Simulation summary

Sr2Hf3S8 (space group No. 12), selenium at the sulfur position (site 2 of 3), 1 in 16
functional: HSE06
calculated largest gap near EF: 2.526 eV
calculated gap between the highest occupied and lowest unoccupied levels: 2.526 eV

tetradymite-type Bi2Se2Te, lutetium at the bismuth position, 25% Lu
functional: HSE06+D3
calculated largest gap near EF: 1.573 eV
calculated gap between the highest occupied and lowest unoccupied levels: 1.573 eV
expt.: undoped Bi2Se2Te (alloy, R-3m): band gap 0.25 eV (ARPES at 10-80 K)

Rb2AgBr3 (space group No. 62), mercury at the silver position, 1 in 8
functional: HSE06
remark: doubtful: a missing or small moment may come from starting with too little spin, or none
calculated largest gap near EF: 2.034 eV
calculated gap between the highest occupied and lowest unoccupied levels: 0.000 eV

CaPd3Ti4O12 (space group No. 204), vanadium at the titanium position, 1 in 8
functional: HSE06
calculated largest gap near EF: 1.714 eV
calculated gap between the highest occupied and lowest unoccupied levels: 1.714 eV
total magnetic moment per cell: 1 Bohr magnetons
largest single-site spin moment (m_max): 0.983 Bohr magnetons

rutile GeO2, tellurium at the germanium position, 1 in 16
functional: HSE06
calculated largest gap near EF: 1.980 eV
calculated gap between the highest occupied and lowest unoccupied levels: 1.980 eV
expt.: undoped GeO2 (rutile, P42/mnm): band gap 4.68 eV

ZnCd3Se4 (space group No. 215), neutral selenium vacancy, 32-atom cell
functional: PBE0@PBE
calculated largest gap near EF: 2.736 eV
calculated gap between the highest occupied and lowest unoccupied levels: 2.736 eV

Cs2US4 (space group I4/mmm), Nb substituting for U, 1 in 5
functional: M05
remark: doubtful: the k-mesh, or the interpolation on it, may be too coarse
calculated largest gap near EF: 1.273 eV

Cs2BrClF2 (space group No. 107), neutral chlorine vacancy, 30-atom cell
functional: HSE06
remark: doubtful
calculated largest gap near EF: 2.678 eV

orthorhombic LaInO3, gallium at the indium position, 25% Ga
functional: LDA
calculated largest gap near EF: 2.936 eV
calculated gap between the highest occupied and lowest unoccupied levels: 2.936 eV

In2GeSiO7 (space group No. 8), titanium at the indium position, 1 in 6
functional: HSE06
calculated largest gap near EF: 3.406 eV
calculated gap between the highest occupied and lowest unoccupied levels: 1.097 eV
total magnetic moment per cell: 1 Bohr magnetons
largest single-site spin moment (m_max): 0.724 Bohr magnetons

RuAl2 (space group I4/mmm), Cd substituting for Ru, 1 in 16
functional: HISS+SOC
calculated largest gap near EF: 0.724 eV
calculated gap between the highest occupied and lowest unoccupied levels: 0.724 eV
expt.: undoped RuAl2 (Fddd): band gap 0.3 eV (polycrystal, 95% dense, Arrhenius fit of resistivity above 500 K)

YCuSTe (space group No. 166), silver at the copper position, 25% Ag
functional: r2SCAN
calculated largest gap near EF: 1.361 eV
calculated gap between the highest occupied and lowest unoccupied levels: 1.361 eV